Computed values

* Li2AlGaTe4 (space group Pc): DFT-PBEsol hole mass (harmonic mean over directions) 0.369 m_e
* Ti7Te (space group Fm-3m), at 6 GPa: DFT-r2SCAN density of states within about 0.2 eV of the Fermi level 1.217 states/eV per atom
* HfZr3Se6Te2 (space group P3m1), at a pressure of 1.5 GPa: rev-vdW-DF2 volume 25.2 Å³ per atom
* MoTiSe4 (space group Cmmm): PET-MAD-S 1.6 (machine-learned potential) volume 22.3 Å³ per atom
* BeHg3S2Te2 (space group R3m): DFT-r2SCAN bulk modulus 51 GPa
* bromine pentafluoride (BrF5) (space group Cmc21): OFR2 calculated smallest direct gap 4.083 eV
* MgNiO2 (space group Pmmm): DFT-HSE06 formation energy -2.16 eV per atom
* AlGa3Sn4S4 (space group Pm): DFT (LDA) (remark: doubtful: the cell's symmetry or starting geometry may have kept it from a lower structure) density of states within about 0.4 eV of the Fermi level 0.367 states/eV per atom
* AuSn4 (space group I41/a): SCAN (remark: doubtful: it includes the strain energy of another functional's geometry) formation energy 0.00 eV per atom [lab value: AuSn4 (Aea2): formation enthalpy -39.5 kJ/mol, or -0.0819 eV per atom (by solution calorimetry)]
* inverse perovskite Sr3GeO (space group Pnma), (001) plane strained biaxially by +1.5%: DFT-PBEsol hole mass (harmonic mean over directions) 0.170 m_e, energy relative to the unstrained cell 3.002 meV/atom, mean in-plane stress, positive in tension 1.301 GPa
* RhCo5 (space group P-62m): DFT-PBEsol net magnetic moment 1.48 μB per atom
* Ti2MnPt2CoAl2 (space group P-4m2): HISS net magnetic moment 0.25 μB per atom
* BaAs2Cl8 (space group C2/m): vdW-DF-cx volume 27.2 Å³ per atom
* Nb2WCo5Ni4 (space group Pmm2): DFT-PBEsol volume 11.6 Å³ per atom
* Co5Ni3 (space group I-4m2): DFT-r2SCAN density of states within about 0.2 eV of the Fermi level 0.772 states/eV per atom, spin polarisation near the Fermi level -65.13 %, largest spin moment on one atom 1.988 μB
* In2GaP2As (space group I4mm): DFT-HSE06 density of states within about 0.2 eV of the Fermi level 0.402 states/eV per atom
* PbSrSTe (space group R3m): DFT-HSE06 calculated band gap 2.30 eV
* Ag2Ga2Se3S (space group Fmm2): PET-MAD-S 1.6 (machine-learned potential) volume 21.2 Å³ per atom
* HfZrNb2Ga2 (space group P4/mmm): rMS-RPBEl (remark: doubtful: it includes the strain energy of another functional's geometry) formation energy -0.46 eV per atom
* ScAgSi2 (space group P4/nmm): DFT-HSE06 (remark: without LO-TO splitting) highest zone-center phonon frequency 321 cm⁻¹
* TaTiW2Si4C8 (space group Cm): DFT-PBEsol formation energy 0.08 eV per atom
* UIn (space group P4/mmm): DFT-r2SCAN volume 22.6 Å³ per atom
* selenium (Se) (space group C2/c): rev-vdW-DF2 lattice constant a 13.96 Å, lattice constant b 10.57 Å, lattice constant c 8.710 Å, density 4.441 g/cm³, mean distance to the nearest neighbour 2.381 Å, β of the conventional cell 113.2 ° [lab value: Se (gray, hexagonal, P3121): density 4.809 g/cm³]
* NbW2MoS8 (space group P3m1), uniaxial strain ∥ [1-100]: +1.2%: rVV10 volume 19.0 Å³ per atom